Simulation summary

With r2SCAN+rVV10 with independent particles and HSE06's gap, we obtain for ordered AgI0.75Br0.25 (space group Pm-3m) (gap: HSE06, wavelength: 589, thickness: 500) an ion-clamped dielectric constant within the independent-particle approximation (IPA) of 6.04.
With r2SCAN meta-GGA, we obtain for Ti2NH2 (space group P-3m1) a mean atomic volume of 8.0 Å3/atom.
Calculations on Mg2OsH6 (space group R-3) (gap: HSE06, wavelength: 532, thickness: 500) with an independent-particle absorption spectrum with spin-orbit coupling (PBE, with HSE06's shift) yield a theoretical energy of the absorption threshold above the fundamental gap, including spin–orbit interaction of 0.43 eV, a difference in optical absorption threshold between polarizations including spin-orbit interaction of 0.03 eV, an optical absorption coefficient at 532 nm including spin-orbit coupling of 0.00 per μm, a maximum theoretical photovoltaic efficiency of a 500 nm thick absorber layer including spin-orbit coupling of 0.0 %, a n(532 nm) with SOC of 2.31 and a SOC-included refractive-index anisotropy Δn at 532 nm of 0.000.
Calculations on LuPdZn (space group Pnma) with r2SCAN+rVV10, for the best-conducting or the mean polarisation (remark: above a zero of ε1 at 8.88 eV that is too damped to count) yield a lowest plasmon resonance energy (max-conductivity or avg. polarization) of 13.57 eV.
Calculations on SrCuSeF (space group P4/nmm) with r2SCAN+rVV10 yield a density ρ of 5.80 g/cm3, an energy above the convex hull of competing phases of -23 meV per atom and a cohesive energy of 4.70 eV per atom.
Calculations on ZnIn2S4 (space group P21/m) with r2SCAN meta-GGA yield a theoretical Kane energy EP of the lowest direct interband transition of 2.40 eV and a theoretical optical absorption edge minus bandgap of 0.20 eV.
With r2SCAN+rVV10, we obtain for Rb3TaS4 (space group Pnma) a density ρ of 3.73 g/cm3, an energy above the convex hull of competing phases of -209 meV per atom and a cohesive energy of 4.39 eV per atom.
With r2SCAN meta-GGA, we obtain for CsAlF4 (space group I41/a) a magnetization M of 0.00 μB per atom.
With HSE06 hybrid DFT, we obtain for ZnInGaO4 (space group R3m) a theoretical bandgap energy of 3.01 eV. Experimentally, ZnInGaO4 (R-3m) has a band gap of 3.27 eV (powder, optical gap).
Calculations on Li5TlB4 (space group P-3m1) with r2SCAN meta-GGA yield a mean atomic volume of 13.8 Å3/atom.
Calculations on PdSeO4 (space group C2/c) with r2SCAN+rVV10 yield an E_f of -0.57 eV per atom.
With vdW-DF-cx, we obtain for Mo2CClF (space group P3m1) an E_f of -0.82 eV per atom.
With r2SCAN meta-GGA, we obtain for MgPd4In2Si (space group P4/mmm) a density ρ of 9.24 g/cm3, an energy above the convex hull of competing phases of 74 meV per atom, a cohesive energy of 4.03 eV per atom and a N(EF) of 0.32 per eV per atom.
Calculations on YMgCd2 (space group Fm-3m) with r2SCAN meta-GGA yield a phonon-limited resistivity at 300 K along the most conductive direction (r2SCAN) of 11.03 micro-ohm cm, a r2SCAN electrical resistivity anisotropy ratio (max/min) of 1, a ρph(77 K) from Ziman's formula with r2SCAN of 2.16 micro-ohm cm, a phonon-limited temperature coefficient of resistivity α (r2SCAN, 300 K) of 0.349 % per K, an electron transport lifetime τtr at 300 K (Drude model, r2SCAN) of 15.3 fs and a ħω_p (r²SCAN) of 5.38 eV.
Calculations on Y2NbRu3 (space group Cmmm) with DFT (PBEsol) yield a mean atomic volume of 17.8 Å3/atom.
Calculations on Sc2RuHg (space group P4/mmm) with r2SCAN, for the best-conducting or the mean polarisation (remark: above a zero of ε1 at 2.25 eV that is too damped to count) yield a lowest plasmon resonance energy (max-conductivity or avg. polarization) of 12.58 eV.
With r2SCAN meta-GGA, we obtain for KIO3 (space group R3c) a low-frequency dielectric constant of 9.3. As measured, KIO3 (P1) has a static permittivity of 16.9 (at 2 MHz).
Calculations on Co3SnN (space group Pm-3m) with r2SCAN meta-GGA yield a largest local moment of 1.14 μ_B, a magnetisation μ0M of 0.74 T, a magnitude of the spin polarisation P at the Fermi energy of 14 % and an energy change from FM to the most stable non-FM ordering of 34 meV per magnetic atom.
Calculations on HoB2C2 (space group P4/mbm) with r2SCAN meta-GGA (remark: 4f moments left out) yield a magnetization M of 0.00 μB per atom.
With r2SCAN, from the Fermi surface, we obtain for La4Pt2Au (space group C2/c) a mean plasma frequency of 2.21 eV.
With r2SCAN with spin-orbit coupling, we obtain for Cd2ZnTe3 (space group Imm2) a r2SCAN+SOC band gap of 1.09 eV.
Calculations on LiTlIn (space group P4mm) with r2SCAN meta-GGA yield a solar absorptance of a flat surface of 18 %, a plasmonic quality factor −ε1/ε2 at 250 nm of 1.99, an optical reflectance for 250 nm light of 70 %, a T_vis (daylight, 10 nm thick film) of 21 % and a difference in %R between polarizations (λ = 250 nm) of 9 points.
With HSE06 hybrid DFT, we obtain for ordered In0.2Ga0.8As0.2P0.8 (space group Imm2) an E_f of -0.46 eV per atom.
With r2SCAN meta-GGA, we obtain for LiPd2Ag2 (space group R-3m) a bulk resistivity at room temperature of 3.8 micro-ohm cm.